Task: estimate the HSE03 result for Mg2SnSiO6 (R3).
Answer: calculated minimum direct band gap 5.163 eV

Q: What does optB88-vdW give for HfN (P63/mmc) (remark: doubtful: the k-mesh, or the interpolation on it, may be too coarse)?
A: The density of electronic states g(E) within roughly 0.2 eV on either side of the Fermi level is 0.271 states/eV per atom and the mean magnitude of the group velocity on the Fermi surface is 6.353 10⁵ m/s.

Q: What does r2SCAN give for CaCu5-type Ni5La (P6/mmm, No. 191) (+1% (0001) biaxial strain)?
A: The density of electronic states g(E) within roughly 0.2 eV on either side of the Fermi level is 0.699 states/eV per atom, the spin polarization near EF is -55.75 % and the largest local magnetic moment (spin contribution) is 0.431 μ_B.

Task: estimate the rVV10 result for BP (P63/mmc, No. 194).
Answer: elastic tensor component C44 6.60 GPa and Poisson's ratio (Hill) 0.227
When BP (F-43m) is measured, the Poisson's ratio is 0.19.

Task: estimate the PBE0 result for Li3Bi (P63/mmc) (-2.4% uniaxial strain along [0001], other dimensions held).
Answer: calculated minimum direct band gap 2.243 eV

Q: What does PET-OMat-S (machine-learned potential) give for AlGa6Sb3As4 (R3m, No. 160) (remark: without LO-TO splitting)?
A: The highest optical phonon frequency at Γ is 348 cm^-1.

Q: What does HSEsol give for MgSiN2 (P3m1, No. 156)?
A: The calculated minimum direct band gap is 2.725 eV.
When MgSiN2 (Pna21) is measured, the smallest direct gap is 6.35 eV (film, optical transmittance).

Task: estimate the r²SCAN+D3(BJ) result for trigonal Te (uniaxial [1-100] strain of +0.8%).
Answer: average volume per atom 33.9 Å3/atom
As measured, unstrained Te (P3121) has a volume of 34.00 Å³/atom (diffraction).

Task: estimate the LDA result for AlGa3P3As (Cm, No. 8).
Answer: average volume per atom 20.4 Å3/atom

Task: estimate the GFN1-xTB (tight binding) result for MoNb3S5Se3 (Cm, No. 8) (remark: doubtful: it relaxed to a cell whose proportions differ from the given one's by over 8%).
Answer: density of electronic states g(E) within roughly 0.4 eV on either side of the Fermi level 0.670 states/eV per atom

Q: What does EAM (force field) give for Cu (uniaxial [110] strain of +0.8%)?
A: The elastic strain energy is 0.282 meV atom⁻¹ and the axial stress under uniaxial loading (tensile positive) is 0.939 GPa.

Task: estimate the PET-OMat-S (machine-learned potential) result for cubic perovskite NbSrO3 (Pm-3m, No. 221) (+1.5% (110) biaxial strain).
Answer: elastic strain energy 4.762 meV atom⁻¹ and average in-plane stress (tensile positive) 3.699 GPa

Q: What does PET-OMAD-S (machine-learned potential) give for Ga3InP4 (R3m, No. 160) (+3% (0001) biaxial strain)?
A: The average volume per atom is 22.4 Å3/atom.

Q: What does PET-OMat-S (machine-learned potential) give for Ti2IrPdSi4 (Pm) (remark: without LO-TO splitting)?
A: The highest optical phonon frequency at Γ is 448 cm^-1.

Q: What does LDA give for t-ZrO2 (-3.6% (001) biaxial strain)?
A: The elastic strain energy is 56.67 meV atom⁻¹ and the average in-plane stress (tensile positive) is -24.29 GPa.

Task: estimate the PBEsol+U result for VO (R-3m, No. 166) (uniaxial [0001] strain of -0.5%).
Answer: largest local magnetic moment (spin contribution) 2.527 μ_B

Q: What does LDA give for MnO (I-4m2) (+0.75% biaxial strain in the (001) plane)?
A: The ε⊥ (normal to the (001) plane) is -1.198 %.

Q: What does r2SCAN give for Ti2SrPbO6 (Fm-3m, No. 225) (remark: doubtful)?
A: The orientationally averaged effective hole mass (harmonic average) is 1.389 m_e.

Task: estimate the vdW-DF-cx result for CuPt-ordered Ga2PAs (R3m) (remark: doubtful: it includes the strain energy of another functional's geometry).
Answer: energy relative to the P-4m2 ordering 1.795 meV atom⁻¹

Task: estimate the MACE-MPA-0 (machine-learned potential) result for TiHfO2S2 (Cmmm, No. 65) (remark: without LO-TO splitting).
Answer: highest optical phonon frequency at Γ 601 cm^-1

Task: estimate the PBE result for InP3O9 (Cc) (+1.6% biaxial strain in the (001) plane).
Answer: maximum first-shell bond length around phosphorus 1.614 Å and ε⊥ (normal to the (001) plane) -1.087 %

Q: What does PBE give for SnTi2Ba3O9 (Cmmm, No. 65) (P = 5 GPa) (remark: doubtful)?
A: The conduction-band effective mass is 1.52 m_e.

Q: What does PBEsol give for Mo3FeN4 (P2/m) (+3% uniaxial strain along [010])?
A: The density of electronic states g(E) within roughly 0.2 eV on either side of the Fermi level is 0.594 states/eV per atom, the spin polarization near EF is 1.53 % and the largest local magnetic moment (spin contribution) is 2.512 μ_B.

Task: estimate the PBE result for Ni2Pd2SiGe3 (Pm, No. 6) (+2.4% (001) biaxial strain).
Answer: cell parameter a 5.781 Å, b-axis length 3.554 Å, cell length c 5.882 Å, crystallographic density Dx 7.918 g cm⁻³, mean nearest-neighbour distance 2.404 Å and minimum first-shell distance around Ge 2.368 Å